Within HISS, Rb2CuVS4 (Fddd, No. 70) (at the r2SCAN+rVV10 geometry) is found to have a calculated band gap of 2.69 eV. Within DD-r2SCANH, orthorhombic ZnSb (Pbca) (on the r2SCAN structure) (remark: without spin–orbit coupling, which may invert its bands) is found to have a calculated band gap of 0.53 eV. In the lab, ZnSb (Pbca) shows a band gap of 0.56 eV (orthorhombic, 0 K). vacancy-ordered double perovskite Cs2TeI6 (at the r2SCAN+rVV10 geometry) was studied in HSE06 with spin-orbit coupling, where its calculated band gap equals 1.61 eV. Measurements on it find an optical gap of 1.59 eV (approximate, UV-visible diffuse reflectance). LiF (Fm-3m, No. 225) was studied in r2SCANh, where its calculated band gap equals 11.51 eV. As measured, LiF (Fm-3m) has a band gap of 13.6 eV (direct, at zone centre). strontium hexaferrite (SrFe12O19) was studied in r2SCAN0, where its calculated band gap equals 4.10 eV. In experiments on it, the smallest direct gap is 1.7 eV. EuVO4 (I4_1/amd, No. 141) was studied in RPBE, where its calculated band gap equals 0.00 eV. double perovskite Ba2ZnWO6 (at the r2SCAN geometry) was studied in G0W0@r2SCAN, where its calculated band gap equals 4.80 eV. claudetite (As2O3) (at the r2SCAN+rVV10 geometry) was studied in HISS, where its calculated band gap equals 5.60 eV. When it is measured, the band gap is 4.0 eV (monoclinic). tetragonal TlInSe2 (I4/mcm) (on the r2SCAN+rVV10 structure) was studied in B3LYP, where its calculated band gap equals 1.59 eV. Experiment gives it a band gap of 1.12 eV (thermal gap from electrical transport). Within hybrid DFT (HSE06), In2Te3 (Imm2, No. 44) (at the r2SCAN+rVV10 geometry) is found to have a calculated band gap of 0.90 eV. In experiments on In2Te3 (defect zincblende, F-43m), the band gap is 1.12 eV. Rb4Ge(P2Se6)2 (Pca2_1, No. 29) (at the r2SCAN+rVV10 geometry) was studied in G0W0@r2SCAN, where its calculated band gap equals 2.79 eV. As measured, Rb4Ge(P2Se6)2 (orthorhombic) has a band gap of 2.0 eV. chalcopyrite CuGaTe2 (I-42d, No. 122) was studied in HSEsol, where its calculated band gap equals 1.40 eV. Experimentally, CuGaTe2 (I-42d) has a band gap of 1.23 eV (chalcopyrite). monoclinic SrAl2O4 was studied in PBE0, where its calculated band gap equals 6.66 eV. Experiment gives it an optical gap of 6.5 eV (onset of fundamental absorption in VUV spectra). Na2MnGe2Se6 (I4/mcm) was studied in revTPSS, where its calculated band gap equals 1.26 eV. When Na2MnGe2Se6 (I4/mcm) is measured, the optical gap is 1.93 eV (an indirect gap, at an unstated temperature, by UV-vis-NIR spectroscopy). Within G0W0@r2SCAN, plus r2SCAN's shift by spin-orbit coupling, Zn3P2S8 (P-4n2, No. 118) (at the r2SCAN geometry) is found to have a calculated band gap of 4.12 eV. In the lab, it shows a band gap of 3.12 eV (optical). CsCdInTe3 (C2/c, No. 15) was studied in B3LYP, where its calculated band gap equals 2.14 eV. In experiments on it, the band gap is 1.78 eV (direct). Within DD-r2SCANH with spin-orbit coupling, CdCl2 (R-3m) (on the r2SCAN+rVV10 structure) is found to have a calculated band gap of 6.44 eV. Experiment gives CdCl2 (R-3m) a band gap of 6.4 eV (single crystal, near-normal-incidence reflectance). Within HSE06+D3, tetragonal LaOCl is found to have a calculated band gap of 5.62 eV. Within r2SCAN0, monoclinic CuMnO2 (structure from r2SCAN with a Hubbard U correction) is found to have a calculated band gap of 2.72 eV. TlPbI3 (Cmcm, No. 63) was studied in HSE06+D3, where its calculated band gap equals 2.69 eV. Experiment gives it a band gap of 2.3 eV. PrScO3 (Pnma, No. 62) (at the r2SCAN geometry) was studied in r2SCANh (remark: 4f levels left out), where its calculated band gap equals 5.81 eV. Measurements on it find a band gap of 4.74 eV. CsBi3Se5 (Pnma, No. 62) was studied in optB86b-vdW, where its calculated band gap equals 0.98 eV. NiPS3 (C2/m) (on the r2SCAN+rVV10 structure) was studied in LC-ωPBE, where its calculated band gap equals 7.77 eV. When NiPS3 (C2/m) is measured, the band gap is 1.6 eV. Within PBE0, orthorhombic LiBH4 is found to have a calculated band gap of 9.07 eV.